r2SCAN run on YRh6SnB2 (space group Fm-3m) finished: shear modulus μ = 84 GPa, Young's modulus of elasticity = 221 GPa
r2SCAN run on cristobalite-type phosphorus oxynitride (space group I2_12_12_1), treated as non-magnetic finished: formation energy from the elements = -1.28 eV/atom [experiment: PON (alloy, I-42d): formation enthalpy -371.7 kJ/mol (298 K, high-temperature solution calorimetry in sodium molybdate melt)]
r2SCAN run on RbF·H2O (space group Pnma) finished: ε_elec from r2SCAN = 2.04
r2SCAN+U run on cobalt(II) titanate (space group R3c) finished: mean atomic volume = 10.3 Å^3/atom [experiment: CoTiO3 (R-3): volume 10.27 Å³/atom (diffraction)]
r2SCAN run on RuBaH8 (space group P4/nnc) finished: formation energy from the elements = -0.33 eV/atom
r2SCAN run on GaPtCa2 (space group Amm2) finished: mean atomic volume = 24.8 Å^3/atom
r2SCAN run on Ti3FeB5 (space group Amm2) (remark: the magnetic order is undecided) finished: net spin moment = 0.14 μB/atom
r2SCAN+U run on Mn3Co2O8 (space group C2/m) finished: calculated E_g^dir = 1.75 eV
r2SCAN run on ReVMnO7 (space group R3) finished: mean atomic volume = 18.5 Å^3/atom
r2SCAN+rVV10 run on PtSbAs (space group Pmn2_1) finished: density = 10.33 g/cm³, ΔE vs. competing phases = 55 meV per atom, cohesive energy (E_coh) = 4.50 eV/atom, density of states at the Fermi level = 0.13 per eV per atom
r2SCAN run on SnSrSiO5 (space group C2/c) finished: mean atomic volume = 12.9 Å^3/atom
PBE run on lithium orthotellurate (space group R-3), treated as non-magnetic finished: density = 3.21 g/cm³, cohesive energy (E_coh) = 4.17 eV/atom
r2SCAN+rVV10 run on zinc-blende AlAs (space group F-43m) finished: mean atomic volume = 22.7 Å^3/atom [experiment: volume 22.67 Å³/atom (diffraction)]
r2SCAN run on FeNa2O3 (space group Cmc2_1) finished: net spin moment = 0.00 μB/atom
PBE run on double perovskite IrNd2LiO6 (remark: 4f moments left out) finished: maximum on-site magnetic moment = 0.80 μ_B, saturation magnetisation μ_0M_s = 0.19 T, magnitude of the spin polarization at the Fermi level = 98 %, ferromagnetic stabilization energy relative to the lowest competing magnetic order = 1 meV per magnetic atom
r2SCAN+U+V (U and V by linear response) run on iron trifluoride (space group P6/mmm), element: Fe finished: maximum local magnetic moment (r2SCAN+U+V) = 4.10 μ_B
HSEsol run on Pt3Rb2Se4 (space group Fmmm) finished: mean atomic volume = 27.1 Å^3/atom
r2SCAN run on Ca2MgP2 (space group Pmc21) finished: mean atomic volume = 23.9 Å^3/atom
r2SCAN+U run on Mn7Co3O16 (space group Pm) finished: mean atomic volume = 10.2 Å^3/atom
r2SCAN+rVV10 run on cesium tetrachloroplatinate (space group P4/mmm) finished: mean atomic volume = 35.5 Å^3/atom [experiment: Cs2PtCl4 (Cmcm): volume 37.50 Å³/atom (diffraction)]
r2SCAN+U run on Cr3KO8 (space group P-3m1) finished: formation energy from the elements = -1.94 eV/atom
r2SCAN+rVV10 run on CrBaRb2I6 (space group P2_1) finished: formation energy from the elements = -1.45 eV/atom
r2SCAN+D4 run on BiO2 (space group P2/c) finished: net spin moment = 0.00 μB/atom
r2SCAN run on VCsBr3 (space group P6_3/mmc) finished: formation energy from the elements = -1.66 eV/atom